At the DFT-PBEsol level, BiInCuNi3 (P-6m2) (remark: without LO-TO splitting) shows a top optical phonon of 218 cm-1. At the EAM (force field) level, CuMg2 (Fm-3m) (remark: without LO-TO splitting) shows a top optical phonon of 229 cm-1. According to SevenNet-l3i5 (machine-learned potential), Sn3Ge12Si (R3m) (remark: without LO-TO splitting) has a top optical phonon of 341 cm-1. At the PET-MAD-S 1.6 (machine-learned potential) level, InK3H2F4 (C2/m) (remark: without LO-TO splitting) shows a top optical phonon of 1671 cm-1. According to MACE-MPA-0 (machine-learned potential), B5N2PAs2 (R3m) (remark: without LO-TO splitting) has a top optical phonon of 972 cm-1. According to DFT-PBEsol, InIr7 (Fm-3m) (remark: without LO-TO splitting) has a top optical phonon of 234 cm-1. At the PET-OMAD-S (machine-learned potential) level, In2B2N3As (R3m) (remark: without LO-TO splitting) shows a top optical phonon of 1173 cm-1. According to MACE-MPA-0 (machine-learned potential), LiAgSO4 (I-4) (remark: without LO-TO splitting) has a top optical phonon of 1010 cm-1. According to r2SCAN+D3(BJ), carbon ditelluride (CTe2) (Pbcn) (remark: without LO-TO splitting) has a top optical phonon of 1132 cm-1. According to DFT-PBEsol, CoMn4Ge (Cmmm) (remark: doubtful; without LO-TO splitting) has a top optical phonon of 298 cm-1. According to DFT-PBEsol, Mg4CsSbP2 (P4/mmm) (remark: without LO-TO splitting) has a top optical phonon of 326 cm-1. At the HISS level, Pt3GdGe (P4mm) (remark: without LO-TO splitting) shows a top optical phonon of 305 cm-1. At the DFT-PBEsol level, PbZnSSe (P63mc) (remark: without LO-TO splitting) shows a top optical phonon of 305 cm-1. According to DFT-r2SCAN, aluminium diboride (AlB2) (P6/mmm) (remark: without LO-TO splitting) has a top optical phonon of 998 cm-1. As measured, it has a highest zone-centre phonon of 980 cm⁻¹ (hexagonal AlB2-type, Raman scattering). According to MACE-MPA-0 (machine-learned potential), Ti4CrN5 (I4/mmm) (remark: without LO-TO splitting) has a top optical phonon of 520 cm-1. At the SevenNet-0+D3(BJ) (machine-learned potential) level, PdCs2F3Br (Amm2) (remark: without LO-TO splitting) shows a top optical phonon of 522 cm-1. At the DFT-PBEsol level, MoNb11 (Immm) (remark: without LO-TO splitting) shows a top optical phonon of 228 cm-1. According to SevenNet-0 (machine-learned potential), Sr2CrF6 (Cmce) (remark: without LO-TO splitting) has a top optical phonon of 424 cm-1. At the DFT-HSE06 level, Pd2PtCa (P4/mmm) (remark: without LO-TO splitting) shows a top optical phonon of 230 cm-1. At the optPBE-vdW level, Hf3Te2Se (R32) (remark: without LO-TO splitting) shows a top optical phonon of 190 cm-1. According to MACE-MPA-0 (machine-learned potential), In2Ru2Mg3 (R-3m) (remark: without LO-TO splitting) has a top optical phonon of 273 cm-1. At the PET-OMat-S (machine-learned potential) level, PdPtSb4 (P4/mmm) (remark: without LO-TO splitting) shows a top optical phonon of 152 cm-1. According to SevenNet-l3i5 (machine-learned potential), HfNb2Si3Ge3 (C2) (remark: without LO-TO splitting) has a top optical phonon of 368 cm-1. At the MACE-MPA-0 (machine-learned potential) level, CuNi6Os (P4/mmm) (remark: without LO-TO splitting) shows a top optical phonon of 241 cm-1. According to PET-OMat-S (machine-learned potential), Pd6PtCr (P4/mmm) (remark: without LO-TO splitting) has a top optical phonon of 207 cm-1. According to GFN1-xTB (tight binding), PtRu7 (P-6m2) (remark: without LO-TO splitting) has a top optical phonon of 229 cm-1. According to DFT-r2SCAN, SnCuCo2 (Fm-3m) (remark: without LO-TO splitting) has a top optical phonon of 251 cm-1. According to DFT-PBEsol, Al3RhNi2 (P3m1) (remark: without LO-TO splitting) has a top optical phonon of 376 cm-1. At the DFT-PBEsol level, PbN3Cl (P2_1/m) (remark: without LO-TO splitting) shows a top optical phonon of 2161 cm-1. At the DFT-r2SCAN level, FeHf3Sc2 (P6_3/mmc) (remark: without LO-TO splitting) shows a top optical phonon of 264 cm-1. According to AM05, Ca3SeTe2 (P-3m1) (remark: without LO-TO splitting) has a top optical phonon of 230 cm-1. At the PET-OMAD-S (machine-learned potential) level, Bi2ScHf3As2 (P3m1) (remark: without LO-TO splitting) shows a top optical phonon of 254 cm-1.